Computed values

orthorhombic HfZr2Co3Zn3In3 [Imm2], +1.5% biaxial strain parallel to (001), zero out-of-plane strain / GGA-PBEsol / calculated band gap 0.00 eV
tetragonal CdZn2WAs4 [I-42m] / rev-vdW-DF2 / calculated band gap 0.00 eV
Ga4Al3N5P2 [Cm] / HISS / calculated band gap 0.76 eV
monoclinic H4SnP2F2 [C2/m], -1% isotropic strain within the (001) plane / HSE06+D3(BJ) / calculated band gap 2.23 eV
orthorhombic Rb2PtSe2 [Immm], in the Rb2PtS2 lattice / DD-RSH-CAM / calculated band gap 2.67 eV
tetragonal YTeBr [P4/nmm] / HSE / calculated band gap 1.38 eV
monoclinic Li2LaInTe4 [P2/m] / mTASK / calculated band gap 0.69 eV
trigonal ZrMn2O6 [P-31m], in the TiMn2O6 lattice / HSE / calculated band gap 3.77 eV
monoclinic LaScTa2O8 [C2], -1% isotropic strain within the (100) plane / RS-DDH / calculated band gap 5.81 eV
orthorhombic KNaCa2Cl2Br4 [Amm2] / MGGAC / calculated band gap 5.78 eV
Co2HfSi2 [I4/mmm], +2% biaxial strain in the (110) plane, other dimensions held / HISS / calculated band gap 0.00 eV
trigonal Mg2Al2Se5 [P-3m1] / HSE06+D3 / calculated band gap 2.21 eV
monoclinic Au3Ag2 [C2/m], -1.2% isotropic strain within the (001) plane / HSE / calculated band gap 0.00 eV
orthorhombic Ba2Au2Zn [Immm] / r2SCAN+D3(BJ)-ATM / calculated band gap 0.00 eV
AuCd-type MoIr, -1% isotropic strain within the (001) plane / GGA-PBEsol / calculated band gap 0.00 eV; vs experiment: unstrained MoIr (Pmma): band gap = 0 eV (a metal, no gap)
orthorhombic In5AlSb6 [Pmm2] / r2SCAN0 / calculated band gap 1.29 eV
rhombohedral PbLa2SnO6 [R3] / B1WC / calculated band gap 3.79 eV
tetragonal Lu2CrO6 [I-42m], shear strain of +3% between the [110] and [001] directions / DSH / calculated band gap 4.82 eV
L12 CrPd3 [Pm-3m], under uniaxial strain of -1.5% in the [001] direction / GGA-PBEsol / calculated band gap 0.00 eV
orthorhombic ScAgZnSn [Pmmm] / GGA-PBEsol / calculated band gap 0.00 eV
rhombohedral SiP [R3m], pressurized to 4 GPa / vdW-DF3-opt2 / calculated band gap 0.00 eV; vs experiment: SiP (Cmc21) at ambient pressure: band gap = 1.71 eV
Pb2Sn2SeSTe2 [Pm] / HSE (remark: doubtful: the cells may differ in a second way, such as a distortion that only some of them made, so their differences needn't come from the stated change) / calculated band gap 0.57 eV
monoclinic Ba2CaSnSe3S [Pm] / r²SCAN / calculated band gap 1.83 eV
tetragonal SrLa2Ag [P4mm] / HSE / calculated band gap 0.00 eV